Calculations on β-Si3N4 [P63/m] with PBEsol (remark: without LO-TO splitting) yield a highest-frequency Γ mode without LO–TO splitting of 1043 cm⁻¹. In the lab, it shows a highest zone-centre phonon of 1047 cm⁻¹ (Raman).